Calculated properties

[BEEF-vdW] beta-diarsenic tritelluride [R3̄m], +0.8% biaxial strain in the (0001) plane: atomic volume = 30 A^3/atom; vs measured: unstrained As2Te3 (C2/m): volume = 28.25 Å³/atom (diffraction)
[r2SCAN+rVV10] trigonal Ge1 Se2 Zn1 [P3m1]: formation enthalpy = -0.5 eV/atom
[HSE] tetragonal Pd1 Sb3 Zr2 [P4̄m2] (remark: without LO-TO splitting): ω_max(Γ) = 197 cm⁻¹
[GGA-PBEsol] cubic Fr2 I6 In1 Lu1 [Fm3̄m]: atomic volume = 47 A^3/atom
[HSE] rhombohedral Cr3 Mo1 Ti2 [R3̄m]: formation enthalpy = 0.5 eV/atom
[HSEsol] orthorhombic Au1 Ni1 Sr1 Zn2 [Cmcm]: theoretical band gap = 0.0 eV
[PET-OMAD-S (machine-learned potential)] orthorhombic Cd1 S2 Se1 Zn2 [Cmc2₁]: atomic volume = 22 A^3/atom
[HSE] cubic Au1 Cu1 Ta1 Zn1 [F4̄3m]: single-crystal elastic constant C44 = 73.68 GPa, Hill-averaged Poisson ratio = 0.408
[SevenNet-0 (machine-learned potential)] FeCd2 [Cmcm], on the lattice of FeZn2 (remark: without LO-TO splitting): ω_max(Γ) = 328 cm⁻¹
[r²SCAN] tetragonal Ba1 F1 S2 Y1 [P4/mmm]: atomic volume = 25 A^3/atom
[r2SCAN+rVV10] Ag4NiAu [P4/mmm]: density of states within about 0.2 eV of the Fermi energy = 0.419 states/eV per atom
[HSE] monoclinic Ca2 Cl6 Pb1 [C2/m]: theoretical direct gap Eg,dir = 4.848 eV
[PBEsol+DMFT] CsCl-type RhIn [Pm3̄m], -1.6% biaxial strain in the (110) plane: highest long-lived on-site d-electron moment in the paramagnetic (PM) phase = 0.085 μ_B, largest instantaneous d-electron local moment = 1.138 μ_B, quasiparticle mass enhancement = 1.137
[MACE-MPA-0 (machine-learned potential)] BiNbO4 [C2/c], +2% biaxial strain in the (001) plane, other dimensions held (remark: without LO-TO splitting): ω_max(Γ) = 698 cm⁻¹; vs measured: unstrained BiNbO4 (Pnna): highest zone-centre phonon = 894 cm⁻¹ (powder, Raman scattering at room temperature)
[PET-OMAD-S+D3(BJ) (machine-learned potential)] I8Br3Cl [P1]: formation enthalpy = -0.5 eV/atom
[HSEsol] tetragonal Pd1 Sc2 Zn1 [P4/mmm]: theoretical band gap = 0.0 eV